First-principles data

1. rutile VO2 [P42/mnm], at 2.5 GPa: PET-OMat-S (machine-learned potential) (remark: doubtful: it relaxed to a cell whose proportions differ from the given one's by over 8%) atomic volume 10.2 Å^3/atom [lab value: VO2 (P42/mnm) at ambient pressure: volume = 9.77 Å³/atom (diffraction)]